According to HSE12, Cu2As in Fm-3m, no. 225 (on the lattice of Rh2As) has a min. optical phonon freq. at Γ (imag. as negative) of 135.6 cm-1.
According to DFT-HSE06, AgSnGaF6 in P3, no. 143 (+1.5% biaxial strain in the (0001) plane) has a calculated VBM–CBM gap of 5.0 eV.
At the DFT-r2SCAN level, ZrS in P4/nmm, no. 129 (+1% biaxial strain in the (001) plane) shows an out-of-plane strain normal to (001) of -0.780 %.
In experiments on ZnS (sphalerite, F-43m), the band gap is 3.8 eV (p-type). At the DFT-HSE06 level, ZnS in P3m1 (+1% biaxial strain in the (10-10) plane) shows a calculated Eg^dir of 3.185 eV, an E(ε) − E(0) of 1.671 meV/atom and an average in-plane normal stress (+ tensile, − compressive) of 1.332 GPa.
At the r2SCAN+rVV10 level, Li2Pb2S3 in C2/m, no. 12 shows a hole conductivity effective mass (directional harmonic mean) of 0.606 m0.
At the WC level, Zr6ZnP2 in P-62m, no. 189 shows a density of states N(E) averaged over approximately EF ± 0.2 eV of 0.861 states/eV per atom.
According to r2SCAN+rVV10, Au3VSe4 in P-43m, no. 215 (+1.5% biaxial strain in the (110) plane) has an E(ε) − E(0) of 1.973 meV/atom and an average in-plane normal stress (+ tensile, − compressive) of 0.792 GPa.
According to DFT-r2SCAN, LaTiSiGe2 in I-4m2 (on the lattice of LaTiAlGe2) has a nearest-neighbor distance averaged over all atoms of 2.754 Å and a mean Si-site bond distance (CN = 8) of 2.785 Å.
At the DFT-r2SCAN level, NbSiAs in P4/nmm, no. 129 (on the lattice of NbSiSb) shows a density of states N(E) averaged over approximately EF ± 0.2 eV of 0.233 states/eV per atom.
At the AM05 level, Sr2Sc3InO8 in Cm shows a calculated Eg^dir of 3.060 eV.
Experiment gives unstrained LuPO4 (I41/amd) a volume of 11.45 Å³/atom (diffraction). At the r2SCAN+D4 level, zircon-type LuPO4 (+1.5% uniaxial strain along [001]) shows an average volume per atom of 11 Å3/atom.
According to N12-SX, BaMg3 in P63/mmc, no. 194 has a calculated VBM–CBM gap of 0.0 eV.